{"compound": "BiVO5", "space_group": "C2/c", "system": "fixed VSbO5 cell", "method": "PET-OMAD-S (machine-learned potential)", "remark": "without LO-TO splitting", "highest-frequency Γ mode without LO–TO splitting [cm^-1]": 886}
{"compound": "Pt5V3", "space_group": "Amm2", "method": "PET-OMat-S (machine-learned potential)", "bulk modulus B [GPa]": 224}
{"compound": "CoFeTa4", "space_group": "I422", "system": "strained +4.5% in shear between [110] and [001]", "method": "SevenNet-0 (machine-learned potential)", "remark": "without LO-TO splitting", "highest-frequency Γ mode without LO–TO splitting [cm^-1]": 238}
{"compound": "LaSr2NaSe4", "space_group": "P2/m", "system": "-1% (001) biaxial strain", "method": "DFT (PBEsol)", "calculated band gap [eV]": 1.35}
{"compound": "In3GaBAs5", "space_group": "Cm", "method": "DFT (r2SCAN)", "volume [A^3/atom]": 23.9}
{"compound": "TiV2C2", "space_group": "R-3m", "method": "DFT (PBEsol)", "ρ(300 K) [μΩ·cm]": 23.5}
{"compound": "ordered In0.5Al0.5Sb", "space_group": "P-4m2", "system": "(001) in-plane biaxial strain of +1.6%, no out-of-plane cell relaxation", "method": "LAK", "calculated band gap [eV]": 0.55}
{"compound": "MgZrRhIn", "space_group": "F-43m", "method": "PET-OMat-S (machine-learned potential)", "longitudinal sound speed in the polycrystalline material [km s⁻¹]": 4.487, "shear sound speed (polycrystalline) [km s⁻¹]": 2.080, "θD from the mean sound velocity [K]": 261.7}
{"compound": "RhZrSc4", "space_group": "P4/mmm", "method": "hybrid DFT (HSE06)", "heat of formation [eV/atom]": -0.38}
{"compound": "BiSn4In4Sb3", "space_group": "P-43m", "method": "hybrid DFT (HSE06)", "largest normal-mode wavenumber at the simulation cell's Brillouin-zone center [cm^-1]": 106.8}
{"compound": "WSi", "space_group": "P4/nmm", "system": "uniaxial strain ∥ [100]: +2%", "method": "DFT-LDA", "volume [A^3/atom]": 13.9}
{"compound": "Ba3BrCl5", "space_group": "Amm2", "method": "TASK", "average electron effective mass [mₑ]": 0.70}
{"compound": "MoWZrTa", "space_group": "P4mm", "method": "DFT (r2SCAN)", "resistivity–mean free path product in the basal plane [10⁻¹⁶ Ω m²]": 5.244, "ρ0λ along c [10⁻¹⁶ Ω m²]": 5.938}
{"compound": "Sn3S2Se4", "space_group": "P-3m1", "system": "+1.5% (0001) biaxial strain", "method": "r²SCAN+D3(BJ)", "E_strain [meV per atom]": 4.764, "mean in-plane normal stress in the tension-positive convention [GPa]": 1.969}
{"compound": "Ag2In2Zr2Te3Se3", "space_group": "Pm", "method": "DFT-LDA", "remark": "doubtful: it includes the strain energy of another functional's geometry", "heat of formation [eV/atom]": -0.56}
{"compound": "Al3AuLa", "space_group": "I4mm", "method": "hybrid DFT (HSE06)", "density of states within about 0.2 eV of the Fermi energy [states/eV per atom]": 0.210}
{"compound": "Al5P2AsSb2", "space_group": "R3m", "system": "on the lattice of Ga5P2AsSb2", "method": "r²SCANh", "calculated minimum direct energy gap [eV]": 1.433}
{"compound": "Cl3F", "space_group": "Cmc21", "system": "under 6 GPa pressure", "method": "DSH", "calculated minimum direct energy gap [eV]": 5.546}
{"compound": "Sb2Se2Te", "space_group": "R3m", "system": "uniaxial strain ∥ [0001]: +1%", "method": "rev-vdW-DF2", "volume [A^3/atom]": 29.1, "measured": "unstrained Sb2Se2Te (R3m): volume 28.79 Å³/atom (diffraction)"}
{"compound": "zircon-type VYO4", "method": "PET-OMAD-S (machine-learned potential)", "remark": "without LO-TO splitting", "highest-frequency Γ mode without LO–TO splitting [cm^-1]": 889, "measured": "highest zone-centre phonon 891.1 cm⁻¹ (Raman)"}
{"compound": "ordered ZnIn1.5Al0.5O4", "space_group": "R-3m", "method": "DFT (PBEsol)", "directionally averaged long-wavelength refractive index": 2.110}
{"compound": "In4NP3", "space_group": "P3m1", "method": "PET-MAD-S 1.6 (machine-learned potential)", "remark": "without LO-TO splitting", "highest-frequency Γ mode without LO–TO splitting [cm^-1]": 522}
{"compound": "Pt2Si", "space_group": "I4/mmm", "method": "r²SCAN+SOC", "volume [A^3/atom]": 15.4, "measured": "volume 15.49 Å³/atom (diffraction)"}
{"compound": "TiZr3SSe7", "space_group": "P3m1", "method": "r²SCAN+D3(BJ)", "remark": "without LO-TO splitting", "highest-frequency Γ mode without LO–TO splitting [cm^-1]": 325}
{"compound": "ZnRuNbHf", "space_group": "I4/mmm", "method": "hybrid DFT (HSE06)", "heat of formation [eV/atom]": -0.30}
{"compound": "Nb2V3Zn", "space_group": "Amm2", "method": "OFR2", "density of states within about 0.4 eV of the Fermi energy [states/eV per atom]": 1.138}
{"compound": "Ag5Sn", "space_group": "R32", "method": "DFT (r2SCAN)", "density of states within about 0.2 eV of the Fermi energy [states/eV per atom]": 0.273, "intraband plasma frequency ωp (isotropic average) [eV]": 6.277, "basal-plane Drude plasma energy ħω_p [eV]": 6.205, "bare c-axis plasma frequency ωp,c [eV]": 6.419, "directionally averaged resistivity–mean free path product [10⁻¹⁶ Ω m²]": 13.13, "resistivity–mean free path product in the basal plane [10⁻¹⁶ Ω m²]": 13.04}
{"compound": "ilmenite-type ZnGeO3", "space_group": "R-3", "system": "+2.4% biaxial strain in the (0001) plane", "method": "PET-OMat-S (machine-learned potential)", "volume [A^3/atom]": 10.7}
{"compound": "Ga2Si4O11", "space_group": "P-1", "method": "rVV10", "heat of formation [eV/atom]": -2.54}
{"compound": "ZrHfCN", "space_group": "Pmn21", "method": "DFT (r2SCAN)", "calculated band gap [eV]": 0.00}
{"compound": "Bi2O2Se", "space_group": "I4/mmm", "system": "under 10 GPa pressure", "method": "PET-OMAD-S (machine-learned potential)", "C44 [GPa]": 42.14, "Hill-averaged Poisson ratio": 0.288, "longitudinal sound speed in the polycrystalline material [km s⁻¹]": 4.504, "shear sound speed (polycrystalline) [km s⁻¹]": 2.457, "θD from the mean sound velocity [K]": 320.2, "measured": "Bi2O2Se (I4/mmm) at ambient pressure: Poisson's ratio 0.36, longitudinal speed of sound 3541 m/s, or 3.541 km/s, transverse speed of sound 1637 m/s"}
{"compound": "Nb4AlSnC2", "space_group": "P-6m2", "method": "r²SCAN+SOC", "volume [A^3/atom]": 15.2}